Computed values

AuInO2 in R-3m, rhombohedral, under uniaxial strain of -1% in the [11-20] direction
functional: SCAN
density of electronic states g(E) within roughly 0.2 eV on either side of the Fermi level: 0.102 states/eV per atom

FeNi2Ge in P4/mmm, +2% biaxial strain in the (001) plane, other dimensions held
functional: r2SCAN meta-GGA
remark: not the ground state
density of electronic states g(E) within roughly 0.2 eV on either side of the Fermi level: 0.658 states/eV per atom
mean magnitude of the group velocity on the Fermi surface: 3.879 10⁵ m/s
degree of spin polarisation around EF: -30.63 %
maximum spin magnetic moment on a single atom: 2.897 μB

Sn2NbTiO6 in I4mm, +3% biaxial strain in the (001) plane
functional: DFT-LDA
density of electronic states g(E) within roughly 0.2 eV on either side of the Fermi level: 0.326 states/eV per atom

SiV in Amm2, orthorhombic, +1% [001] uniaxial strain, lateral dimensions fixed
functional: r2SCAN meta-GGA
density of electronic states g(E) within roughly 0.2 eV on either side of the Fermi level: 0.511 states/eV per atom
mean magnitude of the group velocity on the Fermi surface: 4.685 10⁵ m/s

PdAu in R-3m, +0.8% biaxial strain in the (0001) plane
functional: r2SCAN meta-GGA
density of electronic states g(E) within roughly 0.2 eV on either side of the Fermi level: 0.581 states/eV per atom
mean magnitude of the group velocity on the Fermi surface: 5.377 10⁵ m/s
energy relative to the unstrained structure: 1.493 meV/atom
mean in-plane stress (negative in compression): 1.800 GPa

N3TaW2 in P-6m2, hexagonal
functional: r2SCAN+rVV10
density of electronic states g(E) within roughly 0.2 eV on either side of the Fermi level: 0.401 states/eV per atom

MoTaW6 in P2/m, monoclinic, under biaxial strain of +1% in the (001) plane
functional: PBE+SOC
density of electronic states g(E) within roughly 0.2 eV on either side of the Fermi level: 0.435 states/eV per atom

NTa in Fm-3m, cubic, fixed CrN cell
functional: DFT (PBE)
density of electronic states g(E) within roughly 0.2 eV on either side of the Fermi level: 0.326 states/eV per atom

CGeSn2 in Pmn2_1, orthorhombic, P = 3 GPa
functional: DFT (PBEsol)
density of electronic states g(E) within roughly 0.2 eV on either side of the Fermi level: 0.090 states/eV per atom

HfN3TiV in P3m1, trigonal, P = 8 GPa
functional: DFT (PBEsol)
density of electronic states g(E) within roughly 0.2 eV on either side of the Fermi level: 0.474 states/eV per atom

RuCoNiSi6 in P3m1
functional: r2SCAN meta-GGA
density of electronic states g(E) within roughly 0.2 eV on either side of the Fermi level: 0.328 states/eV per atom

ordered W0.5Mo0.5N in Pmm2, orthorhombic
functional: DFT (PBE)
density of electronic states g(E) within roughly 0.2 eV on either side of the Fermi level: 0.536 states/eV per atom
modulus of rigidity (Hill average): 135.9 GPa
Young's modulus (Voigt–Reuss–Hill average): 361.5 GPa

C5Ti4W in R-3m, rhombohedral
functional: DFT-LDA
density of electronic states g(E) within roughly 0.2 eV on either side of the Fermi level: 0.256 states/eV per atom

NbW in Pm-3m, cubic
functional: r2SCAN meta-GGA
density of electronic states g(E) within roughly 0.2 eV on either side of the Fermi level: 0.596 states/eV per atom
mean magnitude of the group velocity on the Fermi surface: 8.031 10⁵ m/s

Mo3C2 in P63/mmc
functional: DFT-LDA
density of electronic states g(E) within roughly 0.2 eV on either side of the Fermi level: 0.599 states/eV per atom

Al5Cu in P4/mmm, tetragonal
functional: DFT-LDA
density of electronic states g(E) within roughly 0.2 eV on either side of the Fermi level: 0.373 states/eV per atom

Ir2PdPtSi4 in Pm, monoclinic, under biaxial strain of -2.4% in the (001) plane
functional: DFT (PBEsol)
density of electronic states g(E) within roughly 0.2 eV on either side of the Fermi level: 0.146 states/eV per atom
energy relative to the unstrained structure: 20.17 meV/atom
mean in-plane stress (negative in compression): -9.626 GPa

N2SiZn in P-6m2, hexagonal
functional: PBE+D3(BJ)
density of electronic states g(E) within roughly 0.2 eV on either side of the Fermi level: 0.273 states/eV per atom
mean magnitude of the group velocity on the Fermi surface: 4.988 10⁵ m/s

NbSe2, two-dimensional structure, uniaxial strain of +1% parallel to the shortest primitive vector
functional: DFT (PBE)
density of electronic states g(E) within roughly 0.2 eV on either side of the Fermi level: 0.699 states/eV per atom
energy relative to the unstrained structure: 0.564 meV/atom
uniaxial stress (tension positive): 0.622 N/m

NbWO4 in Cm
functional: DFT-LDA
density of electronic states g(E) within roughly 0.2 eV on either side of the Fermi level: 0.338 states/eV per atom

IrRhAl2 in P4/mmm
functional: WC
density of electronic states g(E) within roughly 0.2 eV on either side of the Fermi level: 0.284 states/eV per atom
mean magnitude of the group velocity on the Fermi surface: 4.494 10⁵ m/s

CCr2Mo4N in P-3m1, trigonal
functional: optB88-vdW
remark: doubtful
density of electronic states g(E) within roughly 0.2 eV on either side of the Fermi level: 0.758 states/eV per atom

alpha-Zr in P6_3/mmc, hexagonal, under uniaxial strain of +1% in the [0001] direction
functional: r2SCAN meta-GGA
density of electronic states g(E) within roughly 0.2 eV on either side of the Fermi level: 0.860 states/eV per atom
mean magnitude of the group velocity on the Fermi surface: 3.361 10⁵ m/s
energy relative to the unstrained structure: 0.938 meV/atom
uniaxial stress (tension positive): 1.257 GPa

Bh-ordered CoPt, fixed CoAg cell
functional: DFT (PBE)
density of electronic states g(E) within roughly 0.2 eV on either side of the Fermi level: 1.041 states/eV per atom
mean magnitude of the group velocity on the Fermi surface: 3.803 10⁵ m/s
degree of spin polarisation around EF: -64.28 %
maximum spin magnetic moment on a single atom: 1.995 μB
experimental value: CoPt (P4/mmm): ordered moment = 1.7 μB (for Co, on a powder)

Sr2BiVO6 in P4/mmm
functional: DFT (PBE)
remark: not the ground state
density of electronic states g(E) within roughly 0.2 eV on either side of the Fermi level: 0.166 states/eV per atom
degree of spin polarisation around EF: 64.33 %
maximum spin magnetic moment on a single atom: 0.959 μB

ordered In0.5Al0.5P0.5Sb0.5 in P3m1, trigonal
functional: PW91
density of electronic states g(E) within roughly 0.2 eV on either side of the Fermi level: 0.071 states/eV per atom

B2CoFe in P2_1/m, monoclinic
functional: vdW-DF-C09
remark: doubtful: the average over energy may be far from the value at the Fermi level itself, and can even change the other way
density of electronic states g(E) within roughly 0.2 eV on either side of the Fermi level: 0.489 states/eV per atom

Ti3IrSi4 in Pm, +1% biaxial strain in the (001) plane
functional: DFT (PBEsol)
density of electronic states g(E) within roughly 0.2 eV on either side of the Fermi level: 0.552 states/eV per atom
energy relative to the unstrained structure: 2.027 meV/atom
mean in-plane stress (negative in compression): 2.444 GPa

Al3CoCu in P3m1, trigonal
functional: DFT (PBEsol)
density of electronic states g(E) within roughly 0.2 eV on either side of the Fermi level: 0.275 states/eV per atom

MoNbS2Se2 in P-6m2, hexagonal, under biaxial strain of -1.5% in the (0001) plane
functional: PBE+D3(BJ)
density of electronic states g(E) within roughly 0.2 eV on either side of the Fermi level: 0.494 states/eV per atom
energy relative to the unstrained structure: 6.013 meV/atom
mean in-plane stress (negative in compression): -3.437 GPa

Li2PdAl in F-43m, on the lattice of Li2AgAl
functional: r2SCAN meta-GGA
density of electronic states g(E) within roughly 0.2 eV on either side of the Fermi level: 0.377 states/eV per atom
mean magnitude of the group velocity on the Fermi surface: 8.557 10⁵ m/s

AuClTe2 in Cmcm, orthorhombic, under uniaxial strain of +1% in the [100] direction
functional: r2SCAN+D3(BJ)
remark: doubtful
density of electronic states g(E) within roughly 0.2 eV on either side of the Fermi level: 0.077 states/eV per atom